Ba<sub>2</sub>AlNbO<sub>6</sub> (Fm-3m), uniaxial strain ε = +3% along [111] by GGA-PBEsol → static permittivity 30
zinc-blende GaSb (F-43m) by PET-OMAD-S (machine-learned potential) (remark: without LO-TO splitting) → top optical phonon 214 cm⁻¹ [lab value: highest zone-centre phonon = 226 cm⁻¹ (by Raman scattering, on a bulk sample)]
LuFe<sub>2</sub>Si<sub>2</sub> (I4/mmm) by HSE → theoretical band gap 0.0 eV
SnPb<sub>3</sub>Te<sub>4</sub> (Pm-3m) by SG4 → transverse speed of sound in a polycrystal 1.873 km/s, elastic Debye temperature 194.1 K
Y2NiPtC (P4/mmm) by r2SCAN+rVV10 → density of states within about 0.2 eV of the Fermi level 0.434 states/eV per atom
wurtzite CdSe, -0.5% equibiaxial strain in (11-20) by bond-order (force field) → energy relative to the unstrained cell 0.274 meV/atom, mean in-plane stress, positive in tension -0.387 GPa
FePdP (P4/nmm) by r²SCAN → volume 13 Å³ per atom
MgRh2In (P4/mmm) by PET-OMat-S (machine-learned potential) (remark: without LO-TO splitting) → top optical phonon 277 cm⁻¹
Rb2CaCd2Te4 (C2/m) by evGW0@PBEsol → theoretical smallest direct gap 2.373 eV
RhCu2In (P4/mmm), -1.2% uniaxial strain along [001] by SevenNet-l3i5 (machine-learned potential) (remark: without LO-TO splitting) → top optical phonon 196 cm⁻¹
BaCaPd<sub>4</sub>Zn<sub>4</sub> (Cmmm) by r²SCAN → theoretical band gap 0.0 eV
SiGe<sub>7</sub> (I-42m) by r2SCAN+SOC → theoretical smallest direct gap 0.701 eV